Simulation summary

wurtzite AlN by SCAN (remark: doubtful: it includes the strain energy of another functional's geometry) -> formation energy from the elements -1.71 eV per atom; vs measured: formation enthalpy = -318.6 kJ/mol, or -1.651 eV/atom (hexagonal)
ordered Ga₀.₂Al₀.₈As₀.₆Sb₀.₄ in Cm, neutral Alᵢ, 30-atom supercell by r²SCAN -> maximum host-atom displacement Δr_max 0.258 Å
ordered Mg₀.₅Zn₀.₅O(112̄0) surface in P3m1, 8.2-Å-thick slab by LDA -> computed minimum vertical band gap 2.132 eV; vs measured: Mg0.5Zn0.5O (alloy, P63mc): band gap = 4.5 eV (film)
W2MoTeO12 in P1 by MACE-MPA-0 (machine-learned potential) -> B0 76 GPa
D023 ZrAl₃(100) surface, 8.0-Å-thick slab by GGA-PBEsol -> surface formation energy 1.87 J/m2
ordered YSc₀.₅In₀.₅N₂(100) surface in I4̄m2, 7.2-Å-thick slab by GGA-PBE -> surface formation energy 0.92 J/m2
PbAs2Se2Te2 in R-3m, sheet, 1 layer by rVV10 -> VBM depth below vacuum 5.20 eV
Ag₁₂Sn₃Sb in Pmm2, neutral Sn_Ag (site 5 of 8), 32-atom supercell, elemental reference states by GGA-PBEsol -> formation enthalpy 0.65 eV
CaSeO₄ in I4₁/a, neutral v_Ca, 24-atom supercell by GGA-PBEsol -> avg. 1NN radial relaxation around the defect (+ outward, − inward) 0.037 Å, maximum host-atom displacement Δr_max 0.167 Å
ordered Ge₀.₇₅Si₀.₂₅ in P3m1, Sn_Ge (site 5 of 9), 1 of 27 replaced by r²SCAN -> energy of substitution 0.35 eV
rutile IrO₂(001) surface, 4.7-Å-thick slab by LDA -> surface formation energy 3.43 J/m2
MoSe₂, P_Se in a sheet, dopant: P, 12.5% by LDA (remark: doubtful) -> net magnetic moment of the simulation cell (spin only) 0.000 μ_B, largest atomic spin magnetic moment 0.000 μ_B
Mo3MnAl2 in P4mm, (110) surface, 8.7 Å film by GGA-PBEsol (remark: doubtful) -> average nearest-neighbour interatomic distance 2.499 Å, extent of the slab's atomic coordinates along the surface normal 6.921 Å, min. internuclear distance 2.300 Å
ordered TaSnS₃Te₀.₅Se₀.₅ in P3m1 by r²SCAN (remark: doubtful: it includes the strain energy of another functional's geometry) -> formation energy from the elements -0.67 eV per atom
Mg₃SeO₆ in R3̄ by GGA-PBEsol -> second-order elastic constant C44 85.38 GPa, ω_max(Γ) of the simulation cell 746.7 cm^-1, Poisson's ratio νH in the Hill approximation 0.254, longitudinal acoustic velocity (polycrystalline average) 7.918 km s⁻¹, isotropic aggregate VS 4.546 km s⁻¹, Debye temperature from elastic constants 692.0 K
ordered Mg₀.₅Hg₀.₅Se in P4̄m2, Sb_Se, 1 of 16 replaced by PBE+D3(BJ) -> energy of substitution 2.31 eV